Computed values

Formula & Space group & Case & Functional & Remark & Result & measured \\
\hline
LaFePtGe$_{2}$ & I$\bar{4}$m2 & under biaxial strain of -3% in the (001) plane & DFT (PBE) & - & net magnetic moment 0.46 μB/atom & - \\
TaNBr & Cmmm & - & SevenNet-0 (machine-learned potential) & - & volume 17.1 Å³/atom & - \\
PbSiO$_{3}$ & Pm$\bar{3}$m & [001], [110] shear strain component = +6.75% & r2SCAN+D3(BJ) & - & calculated band gap 2.28 eV & - \\
BaYAgCuO5 & P4mm & +1% biaxial strain in the (001) plane, other dimensions held & DFT (PBE) & - & spin polarisation near the Fermi level -8.31 %; largest spin moment on one atom 0.195 μB; energy relative to the unstrained cell 2.419 meV/atom; mean in-plane stress, positive in tension 3.188 GPa & - \\
cubic SrZrO$_{3}$ & - & - & DFT (PBE) & - & shear modulus (Hill average) 89.42 GPa; Young's modulus (Hill average) 224.5 GPa; elastic constant C11 311.9 GPa; elastic constant C12 73.52 GPa; elastic constant C44 73.68 GPa & SrZrO3 (perovskite, Pnma): Young's modulus 170 GPa \\
VNb2TaO8 & P2/m & - & PBE+U & - & net magnetic moment 0.21 μB/atom & - \\
Ba$_{3}$Hf$_{2}$ZrO$_{9}$ & P$\bar{3}$m1 & - & DFT (PBE) & doubtful: it includes the strain energy of another functional's geometry & formation energy -3.34 eV/atom & - \\
Sc$_{6}$InN$_{7}$ & R$\bar{3}$m & under biaxial strain of +3% in the (0001) plane & DFT (PBEsol) & - & strain normal to the (0001) plane -1.443 % & - \\
Ba3ZrSn2O9 & P-3m1 & - & MACE-MPA-0 (machine-learned potential) & - & bulk modulus 136 GPa & - \\
Sn3SO6 & Cmcm & - & HSE06@PBE & - & calculated smallest direct gap 3.469 eV & - \\
TiNb3Ru6Al2 & P-3m1 & - & DFT (PBEsol) & - & calculated band gap 0.00 eV & - \\
LiCrO2 & C2/m & - & SevenNet-0 (machine-learned potential) & - & volume 9.2 Å³/atom & LiCrO2 (R-3m): volume 8.76 Å³/atom (diffraction) \\
Rb5NaSe3 & P-62m & - & r2SCAN meta-GGA & - & lattice constant a 9.275 Å; lattice constant c 4.956 Å; density 3.090 g/cm³; mean distance to the nearest neighbour 3.163 Å & - \\
MnPtCoNi$_{5}$ & Pmmm & - & DFT-LDA & - & density of states within about 0.2 eV of the Fermi level 1.454 states/eV per atom; spin polarisation near the Fermi level -25.13 %; largest spin moment on one atom 2.856 μB & - \\
cubic PbTiO3 & Pm-3m & - & HSE06 hybrid DFT & - & calculated band gap 2.75 eV & - \\
CaCoF$_{4}$ & Cmmm & - & DFT (PBEsol) & - & largest spin moment on one atom 2.626 μB & - \\